First-principles data

| formula | symmetry | system | theory | remark | result | expt. |
|---|---|---|---|---|---|---|
| cubic double perovskite Sr₂AlTaO₆ | - | Ag_{Ta} defect, 1 in 4 | HSE06 hybrid DFT | - | calculated largest energy gap near the Fermi level 3.340 eV; calculated HOMO-LUMO gap 1.789 eV | - |
| CdZn₃Se₂Te₂ | Amm2 | Se_{Te}⁰ defect (next to 2 Cd and 2 Zn), 32-atom cell | r²SCAN0 | - | calculated largest energy gap near the Fermi level 2.565 eV; calculated HOMO-LUMO gap 2.565 eV | - |
| Cs₂CaCl₂I₂ | I4/mmm | Te_{I} defect, 1 in 10 | PBEsol+D3(BJ) | - | calculated largest energy gap near the Fermi level 3.495 eV; calculated HOMO-LUMO gap 0.000 eV | - |
| SrTl2SnCl6 | R3 | Se substituting for Cl (site 2 of 2), 1 in 18 | HSE06 hybrid DFT | - | calculated largest energy gap near the Fermi level 2.481 eV; calculated HOMO-LUMO gap 1.096 eV; total magnetic moment per cell 1 μ_B; largest local spin magnetic moment μ_spin 0.277 μ_B | - |
| Cd2SSe | Pmm2 | Ga substituting for Cd (site 5 of 6), 1 in 16 | HSE06 hybrid DFT | - | calculated largest energy gap near the Fermi level 1.377 eV; calculated HOMO-LUMO gap 0.000 eV | - |
| BaSrTl2I6 | R3 | neutral Ba-on-Tl antisite (site 2 of 2), 30-atom cell | r2SCAN meta-GGA | - | calculated largest energy gap near the Fermi level 3.152 eV; calculated HOMO-LUMO gap 0.703 eV | - |
| GaTaO₄ | I4₁md | Nb_{Ta} defect, 1 in 8 | SOGGA11 | - | calculated largest energy gap near the Fermi level 2.684 eV; calculated HOMO-LUMO gap 2.684 eV | undoped GaTaO4 (P2/c): band gap = 4.61 eV (powder, diffuse reflectance) |
| Ge8SSe7 | Pm | Ga substituting for Ge (site 4 of 6), 12.5% Ga | HSE06 hybrid DFT | - | calculated largest energy gap near the Fermi level 0.721 eV; calculated HOMO-LUMO gap 0.000 eV | - |
| Cs2Li2HfSe4 | C222 | - | r²SCAN+rVV10 | - | calculated largest energy gap near the Fermi level 3.026 eV; calculated HOMO-LUMO gap 3.026 eV | - |
| AgMnInTe3 | P1 | neutral Ag vacancy, 36-atom cell | DFT-LDA | - | calculated largest energy gap near the Fermi level 0.512 eV; calculated HOMO-LUMO gap 0.000 eV | - |
| Al₄N₃P | Pm | Sb_{P} defect, 1 in 4 | DD-r²SCANH | doubtful | calculated largest energy gap near the Fermi level 1.143 eV | - |
| delafossite YCuO₂ | R3̄m | - | PBEsol+U | - | calculated largest energy gap near the Fermi level 2.828 eV; calculated HOMO-LUMO gap 2.828 eV | YCuO2 (phase not stated): optical gap = 3.5 eV |
| In₂Al₃P₄Sb | Cm | - | HSE06 hybrid DFT | - | calculated largest energy gap near the Fermi level 1.767 eV; calculated HOMO-LUMO gap 1.767 eV | - |
| Sr₂CaO₃ | P3̄m1 | Ba_{Sr} defect, 1 in 8 | DFT (PBEsol) | - | calculated largest energy gap near the Fermi level 3.003 eV; calculated HOMO-LUMO gap 3.003 eV | - |
| KNaLaNbO₅ | P4/nmm | Ta_{Nb} defect, 1 in 4 | HSE12s | - | calculated largest energy gap near the Fermi level 5.311 eV; calculated HOMO-LUMO gap 5.311 eV | - |
| In2Al2P3As | Fmm2 | neutral Al-on-In antisite, 32-atom cell | r2SCAN meta-GGA | - | calculated largest energy gap near the Fermi level 1.716 eV; calculated HOMO-LUMO gap 1.716 eV | - |
| Cs₂Pt₃Te₄ | Fmmm | v_{Pt}⁰ defect (site 1 of 2), 36-atom cell | HSE06 hybrid DFT | - | calculated largest energy gap near the Fermi level 1.222 eV | - |
| SnSb2Te4 | R-3m | Cl substituting for Te (3-fold site), 1 in 16 | DFT-LDA | - | calculated largest energy gap near the Fermi level 0.247 eV; calculated HOMO-LUMO gap 0.000 eV | - |
| AgZnInSe₃ | Cm | Ga_{In} defect, 1 in 6 | r2SCAN meta-GGA | - | calculated largest energy gap near the Fermi level 0.402 eV; calculated HOMO-LUMO gap 0.402 eV | - |
| monoclinic WO3 | P21/c | Si substituting for W (site 2 of 2), 1 in 8 | DSH | - | calculated largest energy gap near the Fermi level 3.393 eV; calculated HOMO-LUMO gap 3.393 eV; total magnetic moment per cell 2 μ_B; largest local spin magnetic moment μ_spin 0.798 μ_B | undoped WO3 (P21/c): band gap = 2.75 eV |
| Zn₂SnSe₄ | P4̄2m | Zn_{Sn}⁰ defect, 28-atom cell | optB88-vdW | - | calculated largest energy gap near the Fermi level 0.591 eV; calculated HOMO-LUMO gap 0.000 eV | - |
| KNaSn2Cl6 | R3 | neutral Na-on-Sn antisite (6-fold site), 30-atom cell | PBEsol+D3 | - | calculated largest energy gap near the Fermi level 2.252 eV; calculated HOMO-LUMO gap 0.128 eV | - |
| h-GaTe | - | Si_{Te} defect, 6.25% Si | HSE06+D3(BJ) | - | calculated largest energy gap near the Fermi level 0.793 eV; calculated HOMO-LUMO gap 0.793 eV | GaTe (P63/mmc): smallest direct gap = 1.45 eV (film, optical transmission) |
| In₄Ga₄SeTe₇ | Pm | v_{Ga}⁰ defect (site 1 of 4), 32-atom cell | r²SCAN+D3(BJ) | - | calculated largest energy gap near the Fermi level 0.638 eV; calculated HOMO-LUMO gap 0.000 eV | - |
| Sr₂ZnO₃ | Pnma | Br_{O} defect (site 1 of 3), 1 in 24 | HSE06 hybrid DFT | - | calculated largest energy gap near the Fermi level 3.785 eV; calculated HOMO-LUMO gap 0.000 eV | - |
| spinel ZnGa2O4 | Fd-3m | Se substituting for Ga, 1 in 8 | HSE06 hybrid DFT | - | calculated largest energy gap near the Fermi level 2.038 eV; calculated HOMO-LUMO gap 2.038 eV; total magnetic moment per cell 1 μ_B; largest local spin magnetic moment μ_spin 0.368 μ_B | - |
| chalcopyrite ZnSnAs2 | I-42d | - | revPBE0 | - | calculated largest energy gap near the Fermi level 1.334 eV; calculated HOMO-LUMO gap 1.334 eV | band gap = 0.73 eV |
| orthorhombic CuGeO₃ | Pmma | Bi_{Ge} defect, 12.5% Bi | GW (G0W0@HSE06) | not the ground state; doubtful | calculated largest energy gap near the Fermi level 2.480 eV | undoped CuGeO3 (Pmma): optical gap = 3.5 eV (roughly, at an unstated temperature, from the absorption edge) |
| thortveitite-type In₂Ge₂O₇ | C2/m | Cr_{Ge} defect, 1 in 8 | GW (G0W0@r²SCAN) | doubtful | calculated largest energy gap near the Fermi level 2.097 eV | undoped In2Ge2O7 (C2/m): band gap = 4.43 eV |
| Cu2InBS4 | I-4 | P substituting for S, 1 in 20 | r²SCAN+rVV10 | - | calculated largest energy gap near the Fermi level 1.325 eV; calculated HOMO-LUMO gap 0.000 eV | - |
| W₂CrS₄Se₂ | P3m1 | - | r2SCAN meta-GGA | - | calculated largest energy gap near the Fermi level 0.692 eV; calculated HOMO-LUMO gap 0.692 eV | - |
| LaInOSe2 | Aem2 | neutral Se vacancy (next to 1 In), 30-atom cell | DD-r²SCANH | - | calculated largest energy gap near the Fermi level 1.915 eV; calculated HOMO-LUMO gap 1.915 eV | - |